Q: What does r²SCAN give for TiP in I41md (no spin)?
A: The calculated density is 4.21 g/cm³, the atomization energy per atom is 5.14 eV atom⁻¹ and the DOS(EF) is 1.094 per eV per atom.
Experiment gives TiP (hexagonal, P63/mmc) a density of 4.08 g/cm³ (298 K).

Q: What does r²SCAN give for Na2GeO3 in Cmc21?
A: The ΔEf is -1.95 eV atom⁻¹.

Task: estimate the r²SCAN+rVV10 result for SrRhSb in P21/c.
Answer: volume 25.7 Å^3/atom

Task: estimate the r²SCAN result for FeIr6Mn5 in #65.
Answer: volume 13.5 Å^3/atom

Task: estimate the r²SCAN result for cubic SrF2 in Fm-3m.
Answer: shear modulus μ 36 GPa and Young modulus 92 GPa
Experiment gives it a shear modulus of 35 GPa (cubic, 293 K, polycrystal average from single-crystal data) and a Young's modulus of 90 GPa.

Q: What does r²SCAN give for Fe3Ni13 in #187?
A: The K0 is 211 GPa.

Q: What does AFQMC on cohesion (against r²SCAN) give for chalcopyrite ZnGeP2 in I-42d?
A: The cohesive energy correction ΔE_coh from AFQMC is 0.06 eV atom⁻¹.

Task: estimate the r²SCAN result for the Ba3MgNbO9Ta (01-12) surface in #156.
Answer: E_surf 1.00 J/m2

Q: What does r²SCAN give for the (010) surface of Ti4Tc3Pt in Pmmm?
A: The E_surf is 2.72 J/m2.

Task: estimate the r²SCAN linear response, Monte Carlo result for CuLaO3 in #167 (couplings: response, transition: Néel, kelvin: 300).
Answer: T_N (linear response) 719 K

Q: What does r²SCAN+rVV10 give for ordered MgGe0.5Si0.5N2 in #31?
A: The ΔEf is -1.05 eV atom⁻¹.

Q: What does r²SCAN give for N2Sr in #139?
A: The K0 is 75 GPa.
Measurements on it find a bulk modulus of 78 GPa (298 K, synchrotron powder XRD in a diamond-anvil cell).

Q: What does HSE06 give for Bi2Li8Te in #71?
A: The computed band gap Eg is 1.12 eV.

Q: What does r²SCAN give for MnCo5Ga2 in P4/mmm?
A: The self-consistent r2SCAN anisotropy field is -0.8 T, the hardness parameter κ from self-consistent r2SCAN calculations is 0.00, the upper bound on the magnetic energy product calculated self-consistently with r²SCAN is 0 kJ/m³ and the r2SCAN saturation magnetization μ_0M_s is 1.29 T.

Q: What does derived from AFQMC on cohesion (with the RPA's size correction) give for BeCa2N2 in #139?
A: The cohesive energy gain due to electron correlation is 1.76 eV atom⁻¹.

Task: estimate the r²SCAN result for B2FeW2 in #127.
Answer: volume 10.5 Å^3/atom

Q: What does r²SCAN give for Np2O2S in #164?
A: The shear modulus μ is 50 GPa and the Young modulus is 130 GPa.

Q: What does r²SCAN, initial state alone give for BCo2 in #140 (element: Co)?
A: The average Co 2p3/2 binding energy in the initial-state approximation is 778.98 eV and the range of initial-state Co 2p3/2 binding energies across sites is 0.00 eV.

Task: estimate the r²SCAN+rVV10 result for Li2C6H4O8S2·4H2O in #2.
Answer: volume 8.8 Å^3/atom
In the lab, it shows a volume of 9.38 Å³/atom (295 K, diffraction).

Task: estimate the r²SCAN+rVV10 result for CdCu2GeSe3Te in #8.
Answer: K0 63 GPa

Task: estimate the r²SCAN+U+rVV10 result for Mn3O6W in #148 (remark: the magnetic order is undecided).
Answer: magnetic moment 0.00 μ_B/atom

Q: What does HSE06 give for Sb2TeSe2 in C2/m?
A: The computed minimum vertical gap between the valence and conduction bands is 0.81 eV.

Q: What does r²SCAN+rVV10 give for CdPb3Se4 in #221?
A: The calculated density is 7.95 g/cm³, the E_hull (compound itself excluded from the hull) is 60 meV/atom, the atomization energy per atom is 3.30 eV atom⁻¹ and the DOS(EF) is 0.07 per eV per atom.

Task: estimate the r²SCAN result for SnTi6Zn in #200.
Answer: K0 112 GPa

Task: estimate the r²SCAN result for AlSi2Th in #164.
Answer: K0 96 GPa

Task: estimate the r²SCAN result for Th3AsN3 in R3m.
Answer: K0 130 GPa

Task: estimate the r²SCAN+DMFT at 600 K with a fixed double counting, paramagnetic result for Nb6PdPt in #200.
Answer: DMFT-calculated electronic gap of the paramagnet 0.0 eV, ratio of the DMFT effective mass to the band mass 1.10 and instantaneous local moment from dynamical mean-field theory 1.726 μB

Task: estimate the r²SCAN result for the Cr5Ga (100) surface in #65.
Answer: E_surf 2.29 J/m2

Task: estimate the derived from diffusion Monte Carlo on cohesion (with LDA's fixed nodes) and from the RPA on formation and cohesion (on r²SCAN's orbitals) result for ClNa in #194.
Answer: RPA underestimation of the cohesive energy 0.13 eV atom⁻¹

Q: What does r²SCAN give for the spinel Ga2O4Zn (100) surface in #227 (remark: may be polar)?
A: The E_surf is 1.89 J/m2.

Q: What does r²SCANh give for InS3Sc in #36?
A: The computed minimum vertical gap between the valence and conduction bands is 2.85 eV, the computed E_gap with SO coupling is 2.77 eV, the calculated density is 3.539 g/cm³ and the E_hull (compound itself excluded from the hull) is 41 meV/atom.

Task: estimate the r²SCAN result for Cu7Rh in #225.
Answer: magnetic moment 0.00 μ_B/atom